DFT results

magnesium metagermanate (R32) was studied in PBE, where its static dielectric constant equals 12.2. In experiments on MgGeO3 (Pbca), the static permittivity is 6.8 (polycrystal, microwave dielectric measurement).
Within PBE+D3(BJ), As3Se2S (P-3m1) (at 20 GPa) is found to have a density of states within about 0.2 eV of the Fermi energy of 0.416 states/eV per atom.
Within r²SCAN, TlScF4 (P4/mmm) is found to have a formation enthalpy of -3.45 eV per atom.
Within PBE, niobium dioxide (I4_1/amd) is found to have a softest optical mode frequency at q = 0 (negative if unstable) of 167.4 cm^-1.